Formula & Space group & Case & Functional & Remark & Highest zone-center phonon frequency [cm-1] & observed \\
\hline
Au$_2$IBr & I4$_1$md, tetragonal & - & SevenNet-0+D3(BJ) (machine-learned potential) & without LO-TO splitting & 204 & - \\
In$_2$AlPSb$_2$ & P3m1, trigonal & - & PET-OMAD-S (machine-learned potential) & without LO-TO splitting & 317 & - \\
Ni$_4$GeSi$_3$ & R3, rhombohedral & - & PET-OMat-S (machine-learned potential) & without LO-TO splitting & 358 & - \\
KNa$_2$Cl$_3$ & Immm, orthorhombic & - & SevenNet-l3i5 (machine-learned potential) & without LO-TO splitting & 190 & - \\
LiOH & R3m, rhombohedral & uniaxial strain ε = -3% along [0001] & DFT (r2SCAN) & without LO-TO splitting & 3717 & unstrained LiOH (P4/nmm): highest zone-centre phonon 3678 cm⁻¹ (powder, infrared absorption) \\
rock-salt TiN & - & uniaxial strain ε = -0.5% along [110] & MEAM (force field) & without LO-TO splitting & 550 & - \\
TaSe$_2$ & R$\bar{3}$m, rhombohedral & - & PBE+D3(BJ) & without LO-TO splitting & 269 & - \\
In$_5$NP$_2$As$_2$ & R3m, rhombohedral & - & MACE-MPA-0 (machine-learned potential) & without LO-TO splitting & 510 & - \\
PtH$_4$ & I4$_1$md, tetragonal & (001) in-plane biaxial strain of +1% & PET-OMAD-S (machine-learned potential) & without LO-TO splitting & 2249 & - \\
Ni$_3$P & Pm$\bar{3}$m, cubic & - & DFT-PBEsol & without LO-TO splitting & 318 & - \\
2H-GaCuO$_2$ & - & - & DFT-PBE & without LO-TO splitting & 717 & GaCuO2 (rhombohedral delafossite, R-3m): highest zone-centre phonon 729 cm⁻¹ (Raman spectroscopy) \\
hexagonal ZrP & P6$_3$/mmc, hexagonal & - & DFT-PBEsol & without LO-TO splitting & 392 & - \\
W$_2$Mo$_2$S$_7$Se & Cm, monoclinic & - & PET-OMat-S+D3(BJ) (machine-learned potential) & without LO-TO splitting & 449 & - \\
CdHgZnSe$_3$ & Imm2, orthorhombic & - & PET-OMat-S (machine-learned potential) & without LO-TO splitting & 192 & - \\
Hf$_2$Ti$_2$VN$_5$ & C2/m, monoclinic & - & MACE-MPA-0 (machine-learned potential) & without LO-TO splitting & 594 & - \\
AgCuSnBi & P3m1, trigonal & - & MACE-MPA-0 (machine-learned potential) & without LO-TO splitting & 149 & - \\
L10 PtFe & - & - & DFT-PBE & without LO-TO splitting & 226 & - \\
CsCdBr3 & P63/mmc & - & DFT (r2SCAN) & without LO-TO splitting & 180 & - \\
AuAlSe$_2$ & P3m1, trigonal & - & MACE-MPA-0 (machine-learned potential) & without LO-TO splitting & 375 & - \\
WMo$_2$Si$_6$ & C222, orthorhombic & uniaxial strain ε = -3% along [010] & DFT-PBEsol & without LO-TO splitting & 440 & - \\
Ru3Rh & P-6m2 & -1.5% biaxial strain in the (0001) plane & DFT-PBE & without LO-TO splitting & 254 & - \\
TlGaPAs & Pmm2, orthorhombic & uniaxial strain ε = +2% along [001] & PET-MAD-S 1.6 (machine-learned potential) & without LO-TO splitting & 306 & - \\
AlBN$_2$ & P3m1, trigonal & at p = 5 GPa & DFT-PBE & without LO-TO splitting & 1144 & - \\
MoWO$_6$ & P4mm, tetragonal & - & PET-MAD-S 1.6 (machine-learned potential) & without LO-TO splitting & 992 & - \\
GaSbSTe2 & - & sheet & DFT-PBE & without LO-TO splitting & 241 & - \\
Sb2As2Se3Te3 & Pm & - & PET-OMAD-S+D3(BJ) (machine-learned potential) & without LO-TO splitting & 226 & - \\
MgZnO$_2$ & Pmc2$_1$, orthorhombic & uniaxial strain ε = -2% along [100] & PET-OMat-S+D3(BJ) (machine-learned potential) & without LO-TO splitting & 556 & - \\
InSe & I4/mcm, tetragonal & - & PET-OMAD-S (machine-learned potential) & without LO-TO splitting & 230 & InSe (gamma (layered), R3m): highest zone-centre phonon 227 cm⁻¹ (Raman) \\
hexagonal diamond Si & P63/mmc & - & DFT-PBE & without LO-TO splitting & 498 & highest zone-centre phonon 516 cm⁻¹ (4-layer polytype, powder, Raman at room temperature) \\
YAl$_3$O$_6$ & C2/m, monoclinic & - & MACE-MPA-0 (machine-learned potential) & without LO-TO splitting & 843 & - \\
RuIrNiSi6 & I4mm & - & SevenNet-0 (machine-learned potential) & without LO-TO splitting & 333 & - \\
HfNiSi & F$\bar{4}$3m, cubic & uniaxial strain ε = +1.5% along [001] & DFT-PBEsol & without LO-TO splitting & 312 & - \\